DFT results

revPBE0 gives Sn₂Ge₂STe₃ (space group Cm, #8) (remark: doubtful) a median energy of optical transitions of 2.538 eV.
DFT-r2SCAN gives a Hf substitutional on Nb in TaNbMoP₃ (space group Amm2, #38) (site fraction 1/5) an energy of substitution of -0.29 eV.
DFT-PBEsol predicts that β-NaFeO2-type ZnGeN₂ has a cell volume per atom of 11.4 Å3/atom. As measured, ZnGeN2 (Pna21) has a volume of 11.40 Å³/atom (diffraction).
DFT-r2SCAN gives Ta₂Co₆B (space group Fm-3m, #225) (remark: doubtful: the average over energy may be far from the value at the Fermi level itself, and can even change the other way) a spin polarization near E_F of -32.93 %.
DFT-r2SCAN gives a neutral vacancy on the Al sublattice (next to 10 Al and 2 Au) in AuAl₇ (space group Fm-3m, #225) (cell size N_atoms = 64) an average outward relaxation of the first-neighbor shell around the defect of -0.051 angstrom and a maximum host-atom displacement Δr_max of 0.070 angstrom.
DFT-HSE06 predicts that the (100) surface of LaGa3Al (space group I4mm) (6.7 Å film) (remark: doubtful: it includes the strain energy of another functional's geometry) has an E_surf of 0.69 J/m2.
PBEsol+D3(BJ) predicts that a thin film exposing the (001) face of CuBiO₃ (roughly 13 angstroms thick, using the ordered phase's crystallographic axes, outermost bismuth atoms replaced by phosphorus) has an ionization potential (IP) of 6.66 eV.
r2SCAN+D4 predicts that an isolated sheet of SbSe₂ (space group C2/m, #12) (2 layers thick) has an EA of 3.92 eV.
r2SCAN+SOC gives a neutral vacancy on the Nb sublattice (site 3 of 3) in Nb₅Pt₄Cu (space group P4/mmm, #123) (cell size N_atoms = 40) (remark: doubtful) a density of states N(E) averaged over approximately E_F ± 0.4 eV of 0.708 states/eV per atom.
DFT-HSE06 gives Ca₃Co₄Si₄ (space group I-42m, #121) a density of states N(E) averaged over approximately E_F ± 0.4 eV of 0.418 states/eV per atom.
DFT-HSE06 predicts that an Y substitutional on Lu in LuCuSi (space group P6₃/mmc, #194) (site fraction 1/8) has a density of states N(E) averaged over approximately E_F ± 0.4 eV of 0.236 states/eV per atom.
r2SCAN+SOC gives Ru₂In₃Pb (space group Fmmm, #69) a cell volume per atom of 21.6 Å3/atom.
HSE06+D3(BJ) gives a Zn substitutional on Ge in orthorhombic CuGeO₃ (site fraction 1/8) (remark: not the ground state) a theoretical widest band gap in the vicinity of the Fermi level of 1.486 eV, a theoretical HOMO-LUMO energy gap ΔE_HL of 0.984 eV, a net spin magnetic moment per cell of 6 Bohr magnetons and a highest spin moment of any atom of 0.773 Bohr magnetons. Measurements on undoped CuGeO3 (Pmma) find an optical gap of 3.5 eV (roughly, at an unstated temperature, from the absorption edge).
DFT-HSE06 gives Pt₆AuCu₅ (010) (space group Immm, #71) (10.9 Å thick) a density of states N(E) averaged over approximately E_F ± 0.2 eV of 0.482 states/eV per atom.
DFT-PBEsol predicts that a neutral vacancy on the Si sublattice (3-fold site) in Sc₃Cu₄Si₄ (space group C2/m, #12) (cell size N_atoms = 33) has a density of states N(E) averaged over approximately E_F ± 0.4 eV of 0.368 states/eV per atom.
DFT-HSE06 gives a Cd substitutional on Pt in L12 CrPt₃ (space group Pm-3m, #221) (site fraction 1/24) a density of states N(E) averaged over approximately E_F ± 0.4 eV of 0.645 states/eV per atom, a spin polarization near E_F of 27.29 %, a net spin magnetic moment per cell of 26.07 Bohr magnetons and a highest spin moment of any atom of 3.483 Bohr magnetons.